We ran WC on Al1 Cr1 F6 (space group P4/mmm, tetragonal) (120° spin spiral) and found that its largest spin moment on one atom is 2.688 μB and its energy relative to the parallel start is -43.38 meV per Cr atom. Experimentally, BaFeO2.5 (monoclinic vacancy-ordered perovskite, P21/c) has an ordered moment of 3.8 μB (for Fe, 300 K, neutron powder diffraction). When Ba2 Fe2 O5 (space group P4/mmm, tetragonal) is calculated with HISS (remark: not the ground state), the largest spin moment on one atom is 4.132 μB. We ran HSE06 hybrid DFT on Hf2TiIrO8 (space group C2/m) (-1.5% biaxial strain in the (001) plane) and found that its largest spin moment on one atom is 0.724 μB. We ran r2SCAN meta-GGA on Li1 Mn1 O5 P1 (space group P-1, triclinic) and found that its largest spin moment on one atom is 2.646 μB. When C12H24MnN6O2S4 (space group P2_1/c, monoclinic) is calculated with LDA+U, the largest spin moment on one atom is 4.475 μB. When O2 Pr2 Zr1 (space group I4/mmm, tetragonal) is calculated with PBEsol+U+SOC, the largest spin moment on one atom is 1.828 μB and the largest orbital moment on one atom, in size is 1.065 μB. We ran r2SCAN meta-GGA on Er1 Rb1 S2 (space group R-3m, rhombohedral) (at a pressure of 6 GPa) and found that its largest spin moment on one atom is 2.811 μB. We ran HSE06 hybrid DFT on Ga1 S4 V2 (space group I4_1/amd, tetragonal) and found that its largest spin moment on one atom is 2.069 μB. When Ba3 Fe1 Mn2 O9 (space group P3m1, trigonal) is calculated with HSE06 hybrid DFT, the largest spin moment on one atom is 3.890 μB. Experiment gives Sr2MnWO6 (P21/c) an ordered moment of 4.54 μB (for Mn, 2.4 K, neutron powder diffraction). When Sr2MnWO6 (space group P21/c) is calculated with PBEsol0 (remark: not the ground state), the largest spin moment on one atom is 4.395 μB. We ran DFT-LDA on Li2PbMnCl6 (space group P-1) (spins up-up-down) and found that its largest spin moment on one atom is 4.329 μB and its energy relative to the parallel start is -5.984 meV per Mn atom. When As1 Fe2 Te1 (space group P6_3/mmc, hexagonal) is calculated with HSE06 hybrid DFT, the largest spin moment on one atom is 2.523 μB. When Ni2 O6 Ta1 V1 (space group R3, rhombohedral) is calculated with OFR2, the largest spin moment on one atom is 1.685 μB. When Ag1 In1 Mn1 Te3 (space group Cm, monoclinic) (parallel magnetic moments) is calculated with HSE06 hybrid DFT, the largest spin moment on one atom is 4.406 μB. When H6 Li1 Mn1 Tl2 (space group P-3m1, trigonal) is calculated with r2SCAN meta-GGA, the largest spin moment on one atom is 1.712 μB and the orbital moment of the most magnetic element is -0.018 μB. Measurements on unstrained Fe1 Na1 O2 (β, Pna21) find an ordered moment of 4.2 μB (for Fe, 290 K). When Fe1 Na1 O2 (space group R-3m, rhombohedral) (same cell size and shape as NaCoO2) is calculated with r2SCAN meta-GGA, the largest spin moment on one atom is 4.096 μB. We ran HSEsol on inverse Heusler Mn2CoAl (under +1.8% shear between [110] and [001]) (remark: doubtful) and found that its largest spin moment on one atom is 3.687 μB. We ran DFT (PBEsol) on Co1 Cs2 O6 Rb1 (space group Fm-3m, cubic) and found that its largest spin moment on one atom is 1.590 μB. When C2 Cd1 Fe1 O6 (space group R-3, rhombohedral) (in the ferromagnetic phase) is calculated with r²SCAN+rVV10, the largest spin moment on one atom is 3.583 μB. When MnRh3Ga2 (space group P-3m1) (spins parallel) is calculated with r2SCAN meta-GGA, the largest spin moment on one atom is 3.942 μB. We ran SOGGA on As1 Mn1 O1 Zn1 (space group P4/nmm, tetragonal) (two-up, two-down spin sequence) and found that its largest spin moment on one atom is 3.721 μB and its energy relative to the parallel start is 0.134 meV per Mn atom. Experiment gives unstrained Ba3NiNb2O9 (P-3m1) an ordered moment of 1.81 μB (for Ni, 2 K, neutron powder diffraction). When triple perovskite Ba3NiNb2O9 (under uniaxial strain of -2.25% in the [11-20] direction) is calculated with r2SCAN meta-GGA, the largest spin moment on one atom is 1.683 μB, the energy relative to the unstrained cell is 5.199 meV/atom and the uniaxial stress, positive in tension is -5.313 GPa. When CuSnO2 (space group C2/m) is calculated with HISS, the largest spin moment on one atom is 0.741 μB. We ran HSE03 on Ac1 Mn1 O6 Te1 (space group P-31m, trigonal) (remark: not the ground state) and found that its largest spin moment on one atom is 3.074 μB. We ran r²SCAN+SOC on Ba2 Co1 S6 U1 (space group Fm-3m, cubic) and found that its largest spin moment on one atom is 1.182 μB and its largest orbital moment on one atom, in size is 0.511 μB. When fluorite NpO2 is calculated with r²SCAN-L, the largest spin moment on one atom is 2.996 μB. Experiment gives F3 K1 Mn1 (Pnma) an ordered moment of 4.8 μB (for Mn, give or take 0.2, at 10 K, by neutron diffraction, on a powder). We ran TASK on F3 K1 Mn1 (space group I4/mcm, tetragonal) (remark: not the ground state) and found that its largest spin moment on one atom is 4.623 μB. We ran MGGAC on KGdTe4 (space group P4/nbm) and found that its largest spin moment on one atom is 6.843 μB. When Ca5 Mn1 Se6 (space group C2/m, monoclinic) is calculated with r2SCAN meta-GGA, the largest spin moment on one atom is 4.499 μB. When NpCu4Al8 (space group I4/mmm) (+4.5% biaxial strain in the (001) plane) is calculated with r2SCAN meta-GGA (remark: doubtful: the result may have an error that comes from the set-up or the analysis), the largest spin moment on one atom is 3.851 μB. Experiment gives C2 Mn1 N2 S2 (C2/m) an ordered moment of 4.02 μB (for Mn, at 1.5 K, by neutron diffraction, on a powder). We ran B3PW91 on C2 Mn1 N2 S2 (space group C2/m, monoclinic) (120° spin spiral) and found that its largest spin moment on one atom is 4.451 μB and its energy relative to the parallel start is -37.27 meV per Mn atom. We ran rVV10 on C8H28F6N2O4V2 (space group P-1, triclinic) and found that its largest spin moment on one atom is 0.750 μB.